Computed values

According to DFT-PBEsol, Au (R-3m) has an average volume per atom of 17.0 Å3/atom. Experiment gives Au (Fm-3m) a volume of 16.88 Å³/atom (293 K, diffraction).

According to SevenNet-0 (machine-learned potential), a neutral Te-on-Sb antisite in Bi2Sb2Te3 (R-3m) (28-atom cell, from the pure elements) has an energy of formation of 0.33 eV.

At the DFT-HSE06 level, the (0 1 0) surface of Ti2NbVO8 (Imm2, No. 44) (9.8-Å-thick slab) (remark: doubtful) shows a calculated VBM–CBM gap of 0.78 eV.

At the TM level, the (110) surface of RhAuCu2 (P4/mmm) (7.8 Å film) shows a calculated VBM–CBM gap of 0.00 eV.

According to DFT-r2SCAN, Sc2FeRh5B2 (P4/mbm, No. 127) has an average DOS within approximately ±0.4 eV of the Fermi level of 0.337 states/eV per atom, a spin polarization ratio near the Fermi energy of -11.67 % and a max. atomic spin moment ms of 3.485 Bohr magnetons.

At the DFT-PBEsol level, the (0 1 0) surface of Hf2TiN (Immm, No. 71) (10.2-Å-thick slab) shows a surface energy σ of 2.07 J/m2.

At the DFT-r2SCAN level, the (11-20) surface of La2LuScO6 (P3m1) (5.6 Å film) shows a surface energy σ of 1.17 J/m2.

At the DFT-r2SCAN level, neutral Ru_Zn in RuZnSn4 (I4/mcm, No. 140) (24 atoms per supercell) shows an average DOS within approximately ±0.4 eV of the Fermi level of 0.299 states/eV per atom.

At the PET-MAD-S 1.6 (machine-learned potential) level, Al2S3 (R-3c, No. 167) shows an average volume per atom of 17.3 Å3/atom.

At the DFT-HSE06 level, RhCoCu2Al6 (P3m1, No. 156) shows an average DOS within approximately ±0.4 eV of the Fermi level of 0.254 states/eV per atom.

According to DFT-r2SCAN, the (100) surface of TiAl3N4 (I4/mmm) (8.2 Å film) has an average DOS within approximately ±0.2 eV of the Fermi level of 0.295 states/eV per atom.

According to SOGGA, Cd_Ca (12-fold site) in Ca3Pd9B2Ge (P-3, No. 147) (site fraction 1/9) has an average DOS within approximately ±0.4 eV of the Fermi level of 0.340 states/eV per atom.

According to MACE-MPA-0 (machine-learned potential), the (1 0 0) surface of PdAu (Pmma, No. 51) (11.7-Å-thick slab) has a surface energy σ of 1.03 J/m2.

At the MACE-MPA-0 (machine-learned potential) level, Mn_V in VW2Si6 (I4/mmm, No. 139) (site fraction 1/4) shows a substitution energy E_sub of 0.50 eV.

According to DFT-PBEsol, Co5PdCu2O2 (I4/mmm, No. 139) (remark: doubtful: the cell and its end members may not have kept one structure) has a Pd3CuO–Co3CuO mixing energy (Pm-3m endmembers as reference) of -7.828 meV/atom.

At the DFT-r2SCAN level, the (1 0 1) surface of Co3Si (I4/mcm, No. 140) (8.0-Å-thick slab) shows a magnetic moment per atom of 1.10 μ_B/atom.

According to DFT-PBEsol, TiPd3Zn2 (P4/mmm, No. 123) has a lowest Γ-point phonon frequency excluding acoustic modes (imaginary reported as negative) of 85.72 cm^-1.

According to DFT-HSE06, a neutral Pd interstitial in Y3RhPd2InSn2 (Cm) (27-atom cell, from the pure elements) (remark: doubtful: it includes the strain energy of another functional's geometry) has an energy of formation of 1.14 eV.

At the DFT-r2SCAN level, the (010) surface of Ag3BrI2 (Imm2) (20.2 Å film) shows a surface energy σ of 0.10 J/m2.

According to HSE06+D3(BJ), a 2D sheet of GeP (P-3m1, No. 164) (3L) has a calculated lowest direct bandgap of 1.042 eV. Experimentally, bulk GeP (C2/m) has a band gap of 0.9 eV.

At the DFT-HSE06 level, the (1 0 1) surface of Pt2Ni3Al5 (P4/mmm, No. 123) (8.7-Å-thick slab) (remark: doubtful: it includes the strain energy of another functional's geometry) shows a surface energy σ of 2.15 J/m2.

According to DFT-HSE06, ordered Sr0.5Ca2.5Zn2 (P4/mmm, No. 123) has a calculated VBM–CBM gap of 0.00 eV.

At the EV93 level, a neutral Ni vacancy (next to 10 Co and 2 Ni) in Co13Ni3 (Amm2) (32-atom cell) shows an average DOS within approximately ±0.4 eV of the Fermi level of 0.955 states/eV per atom, a spin polarization ratio near the Fermi energy of -70.03 %, a total spin magnetic moment of the cell of 46.74 Bohr magnetons and a max. atomic spin moment ms of 1.744 Bohr magnetons.

According to DFT-r2SCAN, FeCo6Pd2 (C2/m) has a lattice parameter a of 13.30 Å, a cell parameter along the b axis of 2.586 Å, a c-axis length of 7.646 Å, a D_calc of 9.582 g/cm³, a ⟨dNN⟩ of 2.458 Å and a conventional-cell β of 124.9 deg.

According to DFT-HSE06, Pb_Ge in CoAlGe (P4/nmm, No. 129) (site fraction 1/8) has an average DOS within approximately ±0.4 eV of the Fermi level of 0.263 states/eV per atom, a spin polarization ratio near the Fermi energy of 2.17 %, a total spin magnetic moment of the cell of 5.807 Bohr magnetons and a max. atomic spin moment ms of 0.953 Bohr magnetons.

At the r2SCAN+rVV10 level, neutral Se_Te (site 1 of 3) in Pt3SSe2Te3 (Cm, No. 8) (27-atom supercell, elemental reference states) shows an energy of formation of -0.01 eV.

At the DFT-HSE06 level, TiRu2Si (Fm-3m) shows a calculated VBM–CBM gap of 0.75 eV. As measured, it has a band gap of 0.24 eV (polycrystal).

At the DFT-PBEsol level, Ga_Ge (site 1 of 3) in Ba2MgAu3Ge4 (P-4m2, No. 115) (site fraction 1/16) shows a substitution energy E_sub of -0.20 eV.

At the DFT-PBEsol level, W_Cr in Hf2CrSi2 (P4/mbm, No. 127) (site fraction 1/6) shows an average DOS within approximately ±0.4 eV of the Fermi level of 0.511 states/eV per atom.

According to DFT-r2SCAN, YSc2Hf3C3N3 (Cm, No. 8) has an average DOS within approximately ±0.4 eV of the Fermi level of 0.102 states/eV per atom and an YSc2Hf3N6–YSc2Hf3C6 mixing energy (C2/m endmembers as reference) of -122.2 meV/atom.

According to WC, Br_B in AlB2-type VB2 (site fraction 1/16) (remark: doubtful: it includes the strain energy of another functional's geometry) has a substitution energy E_sub of 9.59 eV.

At the MN12-L level, hexagonal ZrO shows an average DOS within approximately ±0.4 eV of the Fermi level of 0.001 states/eV per atom.